Simulation summary

Hf2ZrN4 in Cmcm was studied in r²SCAN+rVV10, where its mean atomic volume equals 11.9 Å^3/atom. UO2(OH)2·H2O in Pnc2 was studied in r²SCAN+rVV10, where its mean atomic volume equals 11.3 Å^3/atom. Within r²SCAN+U, AuMoF<sub>8</sub> in I-4m2, no. 119 is found to have a mean atomic volume of 14.7 Å^3/atom. Within r²SCAN+rVV10, CsCo<sub>2</sub>NbO<sub>6</sub> in C2/m, no. 12 is found to have a mean atomic volume of 15.2 Å^3/atom. TiNb in P21/m was studied in DFT (r2SCAN), where its mean atomic volume equals 17.6 Å^3/atom. Cs3Co2O5 in Ama2 was studied in r²SCAN+rVV10, where its mean atomic volume equals 20.8 Å^3/atom. LuMgPt in Pnma, no. 62 was studied in DFT (r2SCAN), where its mean atomic volume equals 20.2 Å^3/atom. Li<sub>5</sub>Lu<sub>3</sub>V<sub>2</sub>O<sub>10</sub> in P-1, no. 2 was studied in r²SCAN+U+rVV10, where its mean atomic volume equals 10.5 Å^3/atom. CrSb2 in Pnnm was studied in DFT (PBE), where its mean atomic volume equals 23.1 Å^3/atom. Experiment gives it a volume of 22.59 Å³/atom (diffraction). Within DFT (r2SCAN), Cs<sub>4</sub>VP<sub>2</sub>F<sub>2</sub> in I4/mmm, no. 139 is found to have a mean atomic volume of 36.2 Å^3/atom. Within hybrid DFT (HSE06), Pb<sub>2</sub>BeF<sub>6</sub> in P-3m1, no. 164 is found to have a mean atomic volume of 12.4 Å^3/atom. UPtGa<sub>2</sub> in Cmcm, no. 63 was studied in DFT (PBE), where its mean atomic volume equals 18.7 Å^3/atom. Within DFT (PBE), Ru<sub>2</sub>TaSn in Fm-3m, no. 225 is found to have a mean atomic volume of 16.3 Å^3/atom. TaZn in Pm-3m was studied in DFT (r2SCAN), where its mean atomic volume equals 15.7 Å^3/atom. Within DFT (r2SCAN), rutile-type BeF2 in P42/mnm is found to have a mean atomic volume of 7.5 Å^3/atom. In experiments on BeF2 (P6222), the volume is 12.43 Å³/atom (diffraction). P3N3Br6 in Cm was studied in r²SCAN+D4, where its mean atomic volume equals 27.1 Å^3/atom. In the lab, P3N3Br6 (Pnma) shows a volume of 26.63 Å³/atom (diffraction). SmPd6In in P4/mmm was studied in DFT (r2SCAN), where its mean atomic volume equals 16.9 Å^3/atom. Within r²SCAN+D4, NbBr5 in P-1 is found to have a mean atomic volume of 31.8 Å^3/atom. Measurements on it find a volume of 30.28 Å³/atom (215 K, diffraction). K<sub>2</sub>CrS<sub>2</sub>F<sub>4</sub> in C2/m, no. 12 was studied in r²SCAN+rVV10, where its mean atomic volume equals 17.8 Å^3/atom. Within DFT (r2SCAN), HfOsSi in Pnma is found to have a mean atomic volume of 15.8 Å^3/atom. Within r²SCAN+U, Mg<sub>2</sub>SiO<sub>4</sub> in Fddd, no. 70 is found to have a mean atomic volume of 10.4 Å^3/atom. As measured, Mg2SiO4 (Pnma) has a volume of 10.34 Å³/atom (diffraction). CuCoF<sub>6</sub> in R-3, no. 148 was studied in DFT (r2SCAN), where its mean atomic volume equals 10.6 Å^3/atom. ReO2Cl2 in I4/mmm was studied in r²SCAN+rVV10, where its mean atomic volume equals 19.5 Å^3/atom. Within HSEsol, BaY<sub>2</sub>Se<sub>4</sub> in Pm, no. 6 is found to have a mean atomic volume of 32.0 Å^3/atom. AuIn in Cmcm, no. 63 was studied in DFT (r2SCAN), where its mean atomic volume equals 21.1 Å^3/atom. Ba<sub>2</sub>YPaO<sub>6</sub> in Fm-3m, no. 225 was studied in hybrid DFT (HSE06), where its mean atomic volume equals 16.9 Å^3/atom. ZrTa<sub>6</sub>Se<sub>2</sub>S in P4/nmm, no. 129 was studied in DFT (PBE), where its mean atomic volume equals 19.9 Å^3/atom. Within DFT (r2SCAN), RbAuSe in Pmma, no. 51 is found to have a mean atomic volume of 34.8 Å^3/atom. As measured, RbAuSe (Cmcm) has a volume of 31.76 Å³/atom (diffraction). WF<sub>3</sub> in R-3, no. 148 was studied in r²SCAN+U, where its mean atomic volume equals 14.7 Å^3/atom. Within DFT (PBE), Zr<sub>4</sub>Ti<sub>3</sub>W<sub>5</sub> in Amm2, no. 38 is found to have a mean atomic volume of 18.7 Å^3/atom. NaGeCl<sub>3</sub> in R-3, no. 148 was studied in r²SCAN+rVV10, where its mean atomic volume equals 25.9 Å^3/atom. RbNiBr3 in P63/mmc was studied in r²SCAN+rVV10, where its mean atomic volume equals 28.2 Å^3/atom. In the lab, it shows a volume of 28.40 Å³/atom (diffraction).